Simulation summary

PBE+U run on Rb4NaFeO4 (space group Pmmn) finished: maximum local spin moment = 4.170 Bohr magnetons
PBE run on MnTe2 (space group Pa-3) finished: bulk modulus B0 = 47 GPa [measured: bulk modulus 32.4 GPa (pyrite)]
PBEsol run on GaSc₂B₃N₆ (space group Cm, #8) finished: density = 3.798 g/cm^3, nearest-neighbor distance averaged over all atoms = 1.627 Å, a = 14.50 Å, b = 2.733 Å, unit-cell parameter c = 6.213 Å, cell angle beta (conventional cell) = 101.3 degrees
PET-OMAD-S (machine-learned potential) run on Ti2MoRu3Si3 (space group Amm2) finished: bulk modulus B0 = 215 GPa
r2SCAN run on ordered Ge₀.₅Si₄.₅C (space group Cm, #8), -1.5% (010) biaxial strain finished: distance from carbon to the furthest atom in its first coordination sphere = 2.073 Å, strain along the (010) plane normal = 0.850 %
PET-OMat-S+D3(BJ) (machine-learned potential) run on VOF3 (space group P21/c) finished: volume = 14 Å^3/atom [measured: volume 13.02 Å³/atom (183 K, diffraction)]
PBE run on Al₄W (space group Cm, #8) finished: average DOS within approximately ±0.4 eV of the Fermi level = 0.279 states/eV per atom
LDA run on PbSnCs₂Cl₃Br₃ (space group Pm, #6) finished: theoretical band gap = 1.0 eV
PBE run on InGaP2 (space group Cm), at 0.5 GPa finished: theoretical band gap = 1.2 eV [measured: Ga0.5In0.5P (alloy, F-43m) at ambient pressure: band gap 1.98 eV]
PET-MAD-S 1.6 (machine-learned potential) run on PtCu (space group Pm3̄m, #221) finished: formation energy from the elements = -0.1 eV atom⁻¹
SevenNet-0+D3(BJ) (machine-learned potential) run on ZnMg₂CdS₃Se (space group Cm, #8), -2.4% (001) biaxial strain finished: volume = 23 Å^3/atom
PBEsol run on Ga2Al3P4As (space group R3m) finished: effective mass of electrons = 0.33 m_e
HSE06 run on Sr2HfSnS6 (space group P-3m1) finished: theoretical band gap = 1.5 eV
PET-OMat-S (machine-learned potential) run on BiCsO₃ (space group Pm3̄m, #221) finished: longitudinal wave velocity of the polycrystalline aggregate = 4.614 km s⁻¹, transverse elastic wave velocity in the polycrystal = 2.788 km s⁻¹, elastic-constant Debye temperature TD = 354.9 K
LDA run on HfSnMg₂O₆ (space group R3, #146) (remark: doubtful: it includes the strain energy of another functional's geometry) finished: formation energy from the elements = -3.0 eV atom⁻¹
rev-vdW-DF2 run on PdPtSi (space group F4̄3m, #216), uniaxially strained by -1.5% along [001] finished: average DOS within approximately ±0.2 eV of the Fermi level = 0.434 states/eV per atom, Fermi-surface average of vF = 6.737 10⁵ m/s, strain energy = -0.655 meV per atom, uniaxial stress (+ tensile, − compressive) = -0.314 GPa